First-principles data

* lutetium tellurate (Aea2): DFT-HSE06 magnetic moment per atom 0.00 μ_B/atom
* Li2EuPb (Fm-3m): DFT-r2SCAN compression modulus 32 GPa
* TaPb6SnSe2 (P-3m1): DFT-r2SCAN density 10.03 g/cm3, energy relative to competing phases 31 meV per atom, cohesive energy 3.59 eV atom⁻¹, DOS at the Fermi level 0.46 per eV per atom
* C2H7As (Cmc21): r2SCAN+D4 magnetic moment per atom 0.00 μ_B/atom
* sulvanite copper niobium sulfide (P-43m): HSEsol magnetic moment per atom 0.00 μ_B/atom
* Na4Cu2Hg2S5 (Fmm2): DFT-r2SCAN V/N 21.1 Å^3/atom
* Ho3Mg3RhAu2 (P-62m): DFT-PBE formation enthalpy -0.66 eV atom⁻¹
* Cs2CuO2 (Immm): DFT-r2SCAN (remark: the magnetic order is undecided) maximum local moment m_max 0.40 μ_B, spontaneous magnetization 0.00 T
* double perovskite Ba2CoMoO6: DFT-r2SCAN formation enthalpy -2.51 eV atom⁻¹
* lanthanum strontium aluminate (I4mm): r2SCANh magnetic moment per atom 0.00 μ_B/atom
* BaNdV2O6 (Fm-3m): DFT-PBE modulus of rigidity (G) 92 GPa, Young's modulus E 234 GPa
* Na2CdSnS4 (I-4): DFT-r2SCAN density 3.15 g/cm3, energy relative to competing phases 27 meV per atom, cohesive energy 3.24 eV atom⁻¹
* neodymium dihydroxychloride (P21/m): DFT-r2SCAN V/N 12.7 Å^3/atom [measured: volume 12.58 Å³/atom (diffraction)]
* CuBO2 delafossite: DFT-r2SCAN compression modulus 258 GPa
* NaIrF6 (R-3): DFT-r2SCAN V/N 14.5 Å^3/atom
* SmIr2P2 (C2): DFT-r2SCAN (remark: 4f moments left out) magnetic moment per atom 0.00 μ_B/atom
* LuZrCl7 (C2/m): DFT-PBE formation enthalpy -2.05 eV atom⁻¹
* NiSnTe (Pmn21): DFT-r2SCAN magnetic moment per atom 0.00 μ_B/atom
* MnAlF5 (Cmcm): DFT-PBE density 3.34 g/cm3, energy relative to competing phases 11 meV per atom, cohesive energy 4.88 eV atom⁻¹ [measured: MnAlF5 (Ama2): density 3.52 g/cm³ (pycnometry)]
* Cd2MnI6 (P-31m): r2SCAN+rVV10 formation enthalpy -0.74 eV atom⁻¹
* Ba2CoSbO6 (C2/m): r2SCAN+U V/N 13.8 Å^3/atom
* HfNb3Co8 (R3m): DFT-r2SCAN density 9.78 g/cm3, energy relative to competing phases 42 meV per atom, cohesive energy 5.40 eV atom⁻¹, DOS at the Fermi level 0.70 per eV per atom
* AgHgF8 (C2/m): DFT-PBE V/N 17.2 Å^3/atom
* TaVB4 (P6/mmm): DFT-r2SCAN V/N 8.4 Å^3/atom
* BaCN2 (I4/mcm): DFT-r2SCAN formation enthalpy -0.94 eV atom⁻¹ [measured: BaCN2 (phase not stated): formation enthalpy -266.9 kJ/mol]
* CsTlSr2Cl6 (I4/mmm): DFT-r2SCAN V/N 29.7 Å^3/atom
* B4Se5S (P21/m): r2SCAN+rVV10 formation enthalpy -0.18 eV atom⁻¹
* NaCuNb2S4 (P2/m): DFT-HSE06 calculated minimum vertical gap between the valence and conduction bands 1.28 eV
* NaBa4CuO4(CO3)2 (I-42m): DFT-HSE06 V/N 14.6 Å^3/atom
* Sc3Zr3C2S4 (R3m): DFT-r2SCAN modulus of rigidity (G) 97 GPa, Young's modulus E 235 GPa
* Tl2CdF4 (Pbam): DFT-r2SCAN formation enthalpy -2.13 eV atom⁻¹
* Sc(OH)2Br (P-1): r2SCAN+rVV10 formation enthalpy -2.10 eV atom⁻¹